Calculated properties

## tungsten molybdenum silicide (WMoSi) in F-43m, no. 216, on the lattice of WRuSi
DFT (PBEsol) results
N(E) within ~0.2 eV of E_F: 0.712 states/eV per atom
mean Fermi speed: 5.239 10⁵ m/s

## alpha-Mg3Bi2
PET-OMAD-S (machine-learned potential) results
VRH shear modulus G: 16.24 GPa
VRH Young's modulus: 42.76 GPa
elastic constant C11: 63.47 GPa
elastic constant C12: 33.36 GPa
elastic constant C13: 23.50 GPa
elastic constant C33: 62.36 GPa
experiment: shear modulus 13.4 GPa (resonant ultrasound spectroscopy), Young's modulus 36 GPa (by resonant ultrasound spectroscopy)